Computed values

r2SCAN meta-GGA run on TiNbAlC (P-6m2), Sn dopant on an Al site (SnAl) (next to 6 Al and 6 Nb), 1 in 8 finished: density of states within about 0.4 eV of the Fermi level = 0.358 states/eV per atom
r2SCAN meta-GGA run on ditantalum silicide (Ta2Si) (Ibam), As dopant on a Si site (AsSi), under -1% of biaxial strain in the (100) plane, 1 in 8 finished: density of states within about 0.4 eV of the Fermi level = 0.532 states/eV per atom
GGA-PBEsol run on silver (Ag), Fe on a lattice site (FeAg), 1 in 27 (remark: doubtful) finished: density of states within about 0.4 eV of the Fermi level = 0.378 states/eV per atom
GGA-PBE run on W2GeSi3 (Cmmm) finished: density of states within about 0.4 eV of the Fermi level = 0.157 states/eV per atom
r2SCAN meta-GGA run on TaMoTe4 (P-6m2) finished: density of states within about 0.4 eV of the Fermi level = 0.405 states/eV per atom
GGA-PBEsol run on Si2CGe (Pmn21), B substituting for C, 25% B finished: density of states within about 0.4 eV of the Fermi level = 0.103 states/eV per atom
GGA-PBEsol run on Ru3PtO8 (Cmmm), N dopant on an O site (NO) (site 2 of 3), 12.5% N (remark: doubtful: the average over energy may be far from the value at the Fermi level itself, and can even change the other way) finished: density of states within about 0.4 eV of the Fermi level = 0.531 states/eV per atom
GGA-PBE run on Hf4TiN5 (I4/mmm), Nb substituting for Hf (site 2 of 2), 1 in 20 finished: density of states within about 0.4 eV of the Fermi level = 0.336 states/eV per atom
GGA-PBE run on Pt3Sn (R-3m) finished: density of states within about 0.4 eV of the Fermi level = 0.309 states/eV per atom
GGA-PBEsol run on FeB (Pnma) finished: density of states within about 0.4 eV of the Fermi level = 0.791 states/eV per atom, spin polarisation near the Fermi level = -65.72 %, largest spin moment on one atom = 1.164 μB [experiment: ordered moment = 1.1 μB (for Fe, 4 K, magnetisation)]
r2SCAN meta-GGA run on HfTaNbC3 (P3m1), neutral antisite Hf on the Nb sublattice (HfNb), 24-atom cell finished: density of states within about 0.4 eV of the Fermi level = 0.262 states/eV per atom
GGA-PBE run on tetragonal hafnium dihydride, neutral Hf interstitial (Hf_i), 24-atom cell finished: density of states within about 0.4 eV of the Fermi level = 0.254 states/eV per atom
r2SCAN meta-GGA run on Zr3CN2 (I4/mmm), neutral N vacancy, 30-atom cell finished: density of states within about 0.4 eV of the Fermi level = 0.253 states/eV per atom
GGA-PBEsol run on TaW2MoN4 (P3m1), neutral Ta vacancy defect (VTa), 32-atom cell finished: density of states within about 0.4 eV of the Fermi level = 0.492 states/eV per atom
r2SCAN meta-GGA run on WMo2VS8 (Cm) (remark: doubtful) finished: density of states within about 0.4 eV of the Fermi level = 0.231 states/eV per atom
GGA-PBE run on Ta3In (Fm-3m) finished: density of states within about 0.4 eV of the Fermi level = 0.806 states/eV per atom, Drude plasma energy (mean over directions) = 2.349 eV, resistivity times mean free path, ρλ (mean over directions) = 27.11 10⁻¹⁶ Ω m²